First-principles data

- monoclinic TaPt$_3$ in P2$_1$/m: vdW-DF3-opt2 enthalpy of formation -0.7 eV per atom
- chalcopyrite silver gallium sulfide in I$\bar{4}$2d: OFR2 unit-cell edge length a 5.702 Å, lattice parameter c 10.417 Å [observed: a = 5.755 Å]
- A15 Mo$_3$Ga in Pm$\bar{3}$n: PBE0 enthalpy of formation -0.2 eV per atom [observed: formation enthalpy -66.4 kJ/mol (powder, high-temperature direct synthesis calorimetry)]
- Cd2SiO4 in Fddd: r²SCAN enthalpy of formation -2.1 eV per atom
- chalcopyrite copper gallium sulfide: MS2 enthalpy of formation -0.6 eV per atom
- zincospiroffite (Zn$_2$Te$_3$O$_8$): BLYP (remark: it relaxed far from the starting structure) ε$_∞$ 3.76
- beta-silver molybdate: r²SCAN (remark: the highest polar mode's) long-wavelength transverse optical (TO) phonon frequency 785 cm-1
- honeycomb sodium iridate: vdW-DF3-opt2 enthalpy of formation -1.4 eV per atom
- hafnium tin carbide MAX phase: BLYP mean atomic volume 18 Å^3/atom
- GdFeO3 in Pnma: r²SCAN0 C33 329 GPa, C44 103 GPa, C66 127 GPa
- layered perovskite lanthanum dititanate in P2$_1$: BEEF-vdW mean atomic volume 13 Å^3/atom [observed: volume 12.65 Å³/atom (diffraction)]
- cubic Laves phase YFe$_2$: r²SCAN crystal cohesive energy 4.44 eV per atom
- osbornite (titanium nitride): optB88-vdW (remark: without LO-TO splitting) ω$_{max}$(Γ) 515 cm-1
- cubic rubidium manganese fluoride: PBE+U static k value 10 [observed: static permittivity 7.1 (single crystal, infrared reflectivity at room temperature)]
- zircon-type ZrSiO$_4$: PBE+D3 static k value 13 [observed: static permittivity 12 (zircon, ceramic, approximate value)]
- hexagonal close-packed ruthenium: BLYP compression modulus 271 GPa [observed: bulk modulus 348 GPa (hcp, powder, 300 K, diamond-anvil cell x-ray diffraction)]
- hexagonal rhenium diboride in P6$_3$/mmc: r²SCAN+D4 longitudinal sound speed 7.69 km/s, shear wave velocity 4.82 km/s, Θ$_D$ 754 K [observed: Debye temperature 738 K (polycrystal, 300 K, from elastic constants, resonant ultrasound spectroscopy)]
- CsCl-type rhodium aluminide: LDA enthalpy of formation -1.1 eV per atom [observed: formation enthalpy -212.7 kJ/mol, or -1.102 eV/atom (powder, direct synthesis calorimetry)]
- spinel ZnCr2S4 in Fd-3m: PBE0 mean atomic volume 18 Å^3/atom [observed: volume 17.72 Å³/atom (diffraction)]
- rhombohedral BiFeO3 in R3c: PBE+U, Reuss's bound, as under hydrostatic pressure compression modulus 94 GPa [observed: bulk modulus 100 GPa (powder, synchrotron XRD in a diamond anvil cell at room temperature)]
- Ca2ZnSi2O7 in P-421m: B3LYP enthalpy of formation -3.0 eV per atom
- half-Heusler zirconium nickel tin: PBE+D3 enthalpy of formation -0.7 eV per atom
- thio-LISICON Li$_4$GeS$_4$: r²SCANh enthalpy of formation -1.2 eV per atom
- La4Cu6MnS10 in P-1, on the r2SCAN structure: B3LYP calculated E$_{gap}$ 2.9 eV
- NiNb2O6 in Pbcn: optB88-vdW enthalpy of formation -2.5 eV per atom
- C15 GdIr$_2$: PBEsol unit-cell edge length a 7.512 Å [observed: a = 7.55 Å (diffraction)]
- tetragonal gadolinium dicarbide: r²SCAN unit-cell edge length a 3.739 Å, lattice parameter c 6.275 Å [observed: a = 3.72, c = 6.27 Å (CaC2 type)]
- calcite-type magnesium carbonate: B3LYP modulus of elasticity in shear (isotropic) 66.8 GPa, polycrystalline elastic modulus E 167 GPa, isotropic Poisson's ratio 0.246, C11 252 GPa, C12 73.6 GPa, C13 53.7 GPa [observed: shear modulus 67.93 GPa (calcite type, 298 K, Hill average of single-crystal stiffnesses, ultrasonic pulse), Young's modulus 169.7 GPa (magnesite), Poisson's ratio 0.25, C11 262 GPa (Brillouin scattering), C12 76 GPa (Brillouin scattering), C13 59.6 GPa (Brillouin spectroscopy)]
- sillenite-type Bi$_{12}$GeO$_{20}$, on the r2SCAN structure: HSE06 calculated E$_{gap}$ 3.6 eV [observed: band gap 3.2 eV]
- Lu in P63/mmc: revPBE unit-cell edge length a 3.543 Å, lattice parameter c 5.531 Å [observed: a = 3.51 Å (hexagonal)]
- cubic cesium lead chloride in Pm$\bar{3}$m: PBE C33 48.8 GPa, C44 5.2 GPa, C66 5.2 GPa [observed: C44 5.04 GPa (by ultrasound)]
- rocksalt lead selenide in Fm$\bar{3}$m: PBE+D3 ε$_∞$ 21.9 [observed: electronic permittivity 24 (cubic)]